DFT results

With LDA, we obtain for the (0001) surface of hcp Co in P63/mmc (5.9 Å film) a workfunction of 4.21 eV. In the lab, it shows a work function of 5.1 eV (hcp, (0001) face, 300 K, photoemission).
Calculations on a two-dimensional structure of SnTaSe₄ in P2/m (1 layer) with PBE+D3(BJ) yield a workfunction of 5.26 eV.
Calculations on a (100)-oriented NbFeO₄ surface in Cmmm (9.8 Å film) with GGA-PBEsol (remark: not the ground state) yield a workfunction of 5.59 eV.
Calculations on a (110)-oriented W surface (13.4 Å film) with GGA-PBE yield a workfunction of 4.81 eV. In experiments on it, the work function is 5.25 eV (bcc, single crystal, (110) face, field emission retarding potential).
With LDA, we obtain for a (0001)-oriented SnNi₃ surface in P6₃/mmc (8.4 Å film) a workfunction of 4.96 eV.
Calculations on a film, in (001) orientation, of NbTa₂Ge₆ (about 14 Å thick ({0001} on the underlying hexagonal axes), with Ti for the outermost Ta) with optB86b-vdW yield a workfunction of 4.33 eV.
Calculations on a (101̄0)-oriented Os₂Hf surface in P6₃/mmc (4.5 Å film) with r²SCAN yield a workfunction of 4.05 eV.
With GGA-PBE, we obtain for the (111) surface of Pd in Fm-3m (11.4 Å film) a workfunction of 5.23 eV. As measured, it has a work function of 5.67 eV ((111) face, from a review of measurements).
With GGA-PBE, we obtain for a (112̄0)-oriented AlCdSrSi₂ surface in P3m1 (8.6 Å film) a workfunction of 4.04 eV.
With GGA-PBE, we obtain for the (100) surface of TiMoN in I-4m2 (8.5 Å film) a workfunction of 3.72 eV.
Calculations on a (001)-oriented TiSi2-type TiGe₂ surface (10.9 Å film) with GGA-PBE yield a workfunction of 4.26 eV.
With GGA-PBEsol, we obtain for a (001)-oriented AlTi surface in C2/m (13.0 Å film) a workfunction of 3.85 eV.
Calculations on a (0001)-oriented hexagonal close-packed Ni surface (18.1 Å film) with GGA-PBEsol yield a workfunction of 5.24 eV. In experiments on Ni (phase not stated), the work function is 5.22 eV (one particular crystal face).
With r²SCAN, we obtain for the (10-10) surface of MoN in P63/mmc (12.3 Å film) a workfunction of 4.79 eV. As measured, MoN (phase not stated) has a work function of 5.33 eV (capacitor top electrode material).
With revPBE, we obtain for a (111)-oriented Mn surface in Fm3̄m (10.1 Å film) (remark: doubtful) a workfunction of 4.95 eV. As measured, Mn (I-43m) has a work function of 3.8 eV (photoelectric).
Calculations on the (11-20) surface of W2CO in P3m1 (8.8 Å film) with r²SCAN yield a workfunction of 4.56 eV.